Simulation summary

We ran r2SCAN meta-GGA on Cs2SnI2Cl2 in I4/mmm, #139 and found that its magnetic moment is 0.0 μB per atom.
When LaCo3H in R3m is calculated with r2SCAN meta-GGA, the calculated band gap is 0.0 eV.
When Cu2TcO4Cl3 in C2, #5 (metal: Li, role: cathode) is calculated with r2SCAN meta-GGA, the mean voltage with Li down to 1.5 V is 2.82 V, the capacity for Li down to 1.5 V is 475 mAh/g and the change of volume with Li down to 1.5 V is -7 %.
We ran r2SCAN+rVV10 on Be2MnN2 in I4/mmm, #139 and found that its volume is 10 Å³ per atom.
When NdSbO4 in P21/c, #14 is calculated with r2SCAN meta-GGA, the shear modulus is 37.7 GPa and the Young's modulus is 105 GPa.
When Mg8O7(OH)2 in R-3m, #166 is calculated with r2SCAN+rVV10, the density is 3.38 g/cm³, the energy above competing phases is 9 meV/atom and the cohesive energy is 5.08 eV/atom.
We ran DFT (PBE) on Rh2Sn in Pnma, #62 and found that its density is 11.13 g/cm³, its energy above competing phases is -13 meV/atom, its cohesive energy is 5.22 eV/atom and its states at Fermi level is 1.08 per eV per atom.
When CaBeO4H4 in Fdd2 is calculated with the learned potential PET-MAD, at its own relaxed structure and not DFT's, the volume, as a learned potential alone relaxes it is 8.34 Å³ per atom, the formation energy, as a learned potential alone relaxes it is -1.876 eV per atom and the energy above rivals, as a learned potential alone relaxes it is 50 meV per atom.
We ran HSE06 hybrid DFT on Na2CdIrO4 in P2/m, #10 and found that its calculated band gap is 1.2 eV.
When AgScSe2 in R3m, #160 is calculated with r2SCAN meta-GGA, the volume is 24 Å³ per atom.
We ran r2SCAN+U on ordered MnI1.5Cl0.5 in C2, #5 and found that its largest atomic moment is 4.33 μB, its magnetisation is 0.00 T and its lead of parallel spins over the best other order is -32 meV per magnetic atom.
When BaMg2Bi2 in P-3m1, #164 is calculated with r2SCAN+rVV10, the formation energy is -0.8 eV per atom.
When λ-WFe2 is calculated with r2SCAN meta-GGA, the magnetic moment is 1.7 μB per atom.
When Cs2NaLaBr6 in I4/m, #87 is calculated with HSEsol, the formation energy is -2.0 eV per atom.
We ran r2SCAN meta-GGA on Li5VO4F in Cm and found that its volume is 9 Å³ per atom.
When Tl2Cu2SnS4 in Ibam (compare: mixture) is calculated with PBEsol against the same mixture, the energy in PBEsol above the mixture of its competing phases is 38 meV per atom.
When Sr2CoSbO6 in Fm-3m, #225 (spin-restricted) is calculated with DFT (PBE), the bulk modulus is 142 GPa.
We ran r2SCAN meta-GGA on MnFe2Se4 in I-4, #82 and found that its calculated band gap is 0.7 eV.
We ran r2SCAN meta-GGA on CrZnAl2 in I4/mmm, #139 (spin-restricted) and found that its density is 5.25 g/cm³, its cohesive energy is 3.07 eV/atom and its states at Fermi level is 0.084 per eV per atom.
We ran r2SCAN+rVV10 on CuCl2 in C2/c, #15 and found that its calculated band gap is 0.8 eV.
We ran DFT (PBEsol) on β-Ag2Te in P21/c and found that its volume is 22 Å³ per atom. When it is measured, the volume is 22.61 Å³/atom (diffraction).
We ran r2SCAN+rVV10 on TlCu2VS4 in Ama2, #40 and found that its formation energy is -0.7 eV per atom.
When Na2NiS2 in Cmc21, #36 is calculated with r2SCAN+rVV10, the formation energy is -1.0 eV per atom.
When Fe2V2O7 in P-1, #2 is calculated with r2SCAN meta-GGA, the density is 4.84 g/cm³, the energy above competing phases is 34 meV/atom, the cohesive energy is 5.68 eV/atom and the states at Fermi level is 0.26 per eV per atom.
When ordered Mg0.5Zn0.5Te in I-42d, #122 is calculated with r2SCAN+rVV10, the magnetic moment is 0.0 μB per atom.
We ran PBE0 on otavite (CdCO3) in R-3c, #167 and found that its volume is 12 Å³ per atom. When it is measured, the volume is 11.39 Å³/atom (diffraction).
When Cs2AgMnCl6 in I4/mmm, #139 is calculated with r2SCAN+U, the formation energy is -1.6 eV per atom.
When Pd4BiSb12 in P1 is calculated with r2SCAN meta-GGA, the shear modulus is 16 GPa and the Young's modulus is 44 GPa.
We ran r2SCAN+U on Ruddlesden–Popper La4Co3O10 in P21/c, #14 and found that its largest atomic moment is 2.23 μB, its magnetisation is 0.28 T, its size of the spin polarisation at Fermi level is 100 % and its lead of parallel spins over the best other order is 112 meV per magnetic atom.
We ran r2SCAN meta-GGA on BaCa2Cd5Zn in C2/m and found that its volume is 27 Å³ per atom.
We ran HSE06+D3 on BiSBr in Pnma, #62 and found that its calculated least direct gap is 2.84 eV, its density is 6.87 g/cm³ and its energy above competing phases is -42 meV/atom. Experimentally, it has a density of 6.83 g/cm³ (298 K, X-ray). Experimentally, BiSBr (Pnma) has a smallest direct gap of 1.97 eV (nanostructure, diffuse reflectance).
When PtGeTe2Br2 in P3m1, #156 is calculated with r2SCAN+rVV10, the calculated band gap is 0.8 eV.